| compound | space group | system | method | remark | result | lab value |
|---|---|---|---|---|---|---|
| Ho-Ga compound HoGa2 | P6/mmm, No. 191 | - | r²SCAN | - | phonon-limited resistivity at 300 K along the best direction in r2SCAN 25.06 μΩ cm; ratio of the highest to the lowest resistivity by direction in r2SCAN 2.07; phonon-limited resistivity at 77 K by Ziman's formula in r2SCAN 6.50 μΩ cm; rise of the phonon-limited resistivity with temperature at 300 K in r2SCAN 0.344 % per K; Drude lifetime of the electrons at 300 K in r2SCAN 6.5 fs; plasma energy in r2SCAN 4.98 eV | - |
| Pd-Ga compound PdGa2 | Fm-3m, No. 225 | spin-orbit: if heavy | linear response in r2SCAN | - | electron-phonon coupling λ in r2SCAN, with any correction for spin-orbit coupling 0.83 | - |
| Sn5TeS4 | Cmc21 | - | r²SCAN | - | shear modulus 14 GPa; Young's modulus 34 GPa | - |
| MoNb2Sb2AsTe4 (110) | I-42m, No. 121 | - | r2SCAN+rVV10 | may be polar | surface energy 1.06 J/m2 | - |
| Be5PtTe6 | P-3m1 | - | HSE | - | calculated band gap 0.00 eV | - |
| In3AsS3 | Cm, No. 8 | - | r2SCAN+rVV10 | - | lattice thermal conductivity in its best direction at 300 K by the Boltzmann equation in r2SCAN 3.72 W/(m K) | - |
| AlInZn4MgO8 | Pm, No. 6 | - | r²SCAN | - | formation energy -2.12 eV/atom | - |
| ordered NaSn0.5Ge0.5I1.5Br1.5 | P2_1/m, No. 11 | - | a symmetry test for piezoelectricity | - | largest harvesting figure e31,f²/ε 0.0 GPa; hydrostatic piezoelectric coefficient 0.0 pC/N; largest piezoelectric shear coefficient 0.0 pC/N; largest coupling of a shear thickness vibration 0.0 % | - |
| Ta-Pt compound TaPt3 | Pmmn, No. 59 | (010)-oriented surface | r²SCAN | - | work function 5.08 eV | - |
| cesium zinc thallium germanide Cs6ZnTl6Ge6 | R-3, No. 148 | (0001)-oriented surface | GGA-PBEsol | - | surface energy 0.18 J/m2 | - |
| orthorhombic RuTe2 | - | - | r²SCAN | - | volume 23.1 Å³/atom | volume = 22.66 Å³/atom (diffraction) |
| Ca3Al2As4 | C2/c | - | HSE | - | calculated band gap 1.73 eV | - |